{"compound": "Li₂SiSe₃", "space_group": "Cc, monoclinic", "method": "DFT-PBEsol", "static dielectric constant": 8}
{"compound": "Sr4Sb2O", "space_group": "I4mm", "method": "DFT-PBEsol", "remark": "doubtful", "static dielectric constant": 26}
{"compound": "CuAu-ordered Ga₂PAs", "system": "biaxially strained by -2% in the (001) plane", "method": "DFT-PBEsol", "remark": "doubtful: the k-mesh, or the interpolation on it, may be too coarse", "static dielectric constant": 14}
{"compound": "ZrSiSe₄", "space_group": "I4₁/amd, tetragonal", "method": "DFT-PBEsol", "remark": "doubtful", "static dielectric constant": 20}
{"compound": "InAsO4", "space_group": "C2221", "method": "DFT-PBEsol", "remark": "doubtful: it relaxed to a cell whose proportions differ from the given one's by over 8%", "static dielectric constant": 8}
{"compound": "rutile GeO₂", "method": "DFT-PBEsol", "static dielectric constant": 14, "experimental value": "static permittivity 14.5 (single crystal, in the basal plane, infrared reflectance)"}
{"compound": "Li₂Ga₂SiS₆", "space_group": "Cc, monoclinic", "method": "r2SCAN+D3(BJ)-ATM", "static dielectric constant": 8}
{"compound": "Sr₂SiCN₄", "space_group": "C2/m, monoclinic", "system": "biaxially strained by -1.6% in the (001) plane", "method": "DFT-PBEsol", "static dielectric constant": 8}
{"compound": "BaSbO₃", "space_group": "C2/m, monoclinic", "method": "DFT-PBEsol", "static dielectric constant": 39}
{"compound": "Sc₂O₃", "space_group": "R3̄, rhombohedral", "method": "DFT-PBEsol", "static dielectric constant": 19, "experimental value": "Sc2O3 (Ia-3): static permittivity 14"}
{"compound": "Li₂KICl₂", "space_group": "I4̄2m, tetragonal", "method": "DFT-PBEsol", "static dielectric constant": 7}
{"compound": "CaCd₂S₃", "space_group": "C2/m, monoclinic", "method": "DFT-PBEsol", "static dielectric constant": 23}
{"compound": "Zn2Ge3O8", "space_group": "C2/m", "method": "DFT-PBEsol", "static dielectric constant": 12}
{"compound": "Rb₂KNF₆", "space_group": "Fm3̄m, cubic", "method": "DFT (LDA)", "static dielectric constant": 18}
{"compound": "C13H11Br2N2Sb", "space_group": "Cm", "method": "DFT-r2SCAN", "static dielectric constant": 5}
{"compound": "Ga₂AlPAs₂", "space_group": "Imm2, orthorhombic", "system": "biaxially strained by -2% in the (010) plane", "method": "DFT-PBEsol", "remark": "doubtful", "static dielectric constant": 13}
{"compound": "HfNF", "space_group": "R-3m", "method": "DFT-PBEsol", "static dielectric constant": 21}
{"compound": "Mg₆SnO₈", "space_group": "Fm3̄m, cubic", "method": "DFT-PBEsol", "static dielectric constant": 10}
{"compound": "AlSb", "space_group": "F-43m", "method": "DFT-r2SCAN", "static dielectric constant": 12, "experimental value": "static permittivity 11 (300 K)"}
{"compound": "Pb₃F₄Br₂", "space_group": "P3̄m1, trigonal", "method": "DFT-PBEsol", "static dielectric constant": 18}
{"compound": "La₃NbO₇", "space_group": "Pnma, orthorhombic", "method": "DFT-PBEsol", "static dielectric constant": 32}
{"compound": "HfOS", "space_group": "P213", "system": "+3% uniaxial strain along [001], other dimensions held", "method": "DFT-PBEsol", "static dielectric constant": 17}
{"compound": "BaLaPSe", "space_group": "R3m, rhombohedral", "method": "DFT-PBEsol", "remark": "doubtful", "static dielectric constant": 24}
{"compound": "CsScH₂P₂O₈", "space_group": "P2₁/c, monoclinic", "method": "DFT-r2SCAN", "static dielectric constant": 8}
{"compound": "Cd₂SiTe₄", "space_group": "I4̄2m, tetragonal", "method": "DFT-PBEsol", "static dielectric constant": 12}
{"compound": "Sr2LuBiO6", "space_group": "C2/m", "method": "DFT-PBEsol", "static dielectric constant": 26}
{"compound": "InAlO₃", "space_group": "R3c, rhombohedral", "system": "biaxially strained by -1% in the (0001) plane", "method": "DFT-r2SCAN", "static dielectric constant": 12}
{"compound": "Na2H4GaO4Cl", "space_group": "P4/nmm", "method": "DFT-PBEsol", "static dielectric constant": 6}
{"compound": "K₂UO₄", "space_group": "I4/mmm, tetragonal", "system": "biaxially strained by +1% in the (100) plane", "method": "DFT-PBEsol", "static dielectric constant": 14}
{"compound": "Ca₂AuO₂Cl", "space_group": "R3̄m, rhombohedral", "method": "DFT-PBEsol", "static dielectric constant": 9}
{"compound": "Ba₂MgUO₆", "space_group": "Fm3̄m, cubic", "system": "biaxially strained by +1% in the (111) plane", "method": "DFT-r2SCAN", "static dielectric constant": 20}
{"compound": "GaAl₅As₆", "space_group": "Pmm2, orthorhombic", "system": "pressurized to 2 GPa", "method": "DFT-PBEsol", "remark": "doubtful", "static dielectric constant": 12}